H₃SBr in R3m, rhombohedral, +3% uniaxial strain along [1-100], other dimensions held | PBEsol+D4 | calculated direct band gap: 4.365 eV
Na2Pd3O4 in Immm, +1% uniaxial strain along [001] | DD-RSH-CAM | calculated direct band gap: 2.893 eV
GaInNAs in Pmc2₁, orthorhombic | PET-OMat-S (machine-learned potential) | Debye characteristic temperature from elastic data: 308.4 K
zinc-blende InSb, +4.5% biaxial strain in the (111) plane | TPSS | volume: 38 Å³ per atom; vs expt.: unstrained InSb (F-43m): volume = 33.98 Å³/atom (diffraction)